When GaAl₃PAs₃ (Pmm2) is calculated with GFN1-xTB (tight binding), the V/N is 22.0 Å^3/atom.
Experiment gives NiAl (Pm-3m) a volume of 11.96 Å³/atom (diffraction). We ran DFT-PBEsol on nickel monoaluminide (NiAl) (P2₁3) and found that its V/N is 12.0 Å^3/atom.
When LaInSeS (Pm) (in the LaAlSeS lattice) is calculated with MACE-MPA-0 (machine-learned potential), the softest optical mode frequency at q = 0 (negative if unstable) is 31.57 1/cm.
When LaSeBr (P4/nmm) is calculated with r2SCAN+D3(BJ)-ATM, the formation energy is -2.34 eV atom⁻¹.
When K₂Li₂ZrTe₄ (C222) is calculated with hybrid DFT (HSE06), the calculated E_gap is 2.18 eV.
When MnZnCl₂ (C2/m) (in the MnHgCl₂ lattice) is calculated with PBEsol+SOC, the magnetic moment per atom is 0.00 μB/atom.
When Ba₂Al₂O₅ (I-42m) is calculated with DFT (r2SCAN), the mean electronic dielectric constant ε_∞ is 3.549, the n_∞ (orientational average) is 1.884 and the birefringence n_∥ − n_⊥ relative to the optic axis is -0.002.
When MgCdS2 (Pmmn) is calculated with DFT (LDA), the V/N is 18.2 Å^3/atom.
We ran TM on YLu3O8 (Cm) and found that its calculated E_gap is 3.92 eV.
When ZnGeAs2 (I-42d) is measured, the band gap is 1.15 eV. We ran AM05 on zinc germanium arsenide (ZnGeAs₂) (Pna2₁) and found that its calculated min. direct gap is 0.249 eV.
We ran MS1 on BaVN₂ (P4/nmm) and found that its V/N is 15.3 Å^3/atom.
When Sc₂InYN₄ (C2/m) is calculated with DFT-PBEsol (remark: without LO-TO splitting), the highest phonon wavenumber at q = 0 (without LO–TO splitting) is 594 1/cm.
When Ga₆N₂P₂SbAs (P1) is calculated with DFT-PBEsol, the formation energy is -0.21 eV atom⁻¹.
We ran DFT (r2SCAN) on SrCaS₂ (R-3m) and found that its effective mass of electrons is 0.42 m0.
We ran DD-r2SCANH on GaAl₃P₃Sb (Pmm2) (in the GaAl₃P₃As lattice) and found that its calculated E_gap is 1.39 eV.
We ran MACE-MPA-0 (machine-learned potential) on La₂Mn₄AlGa₃C₂ (I4mm) and found that its V/N is 15.3 Å^3/atom.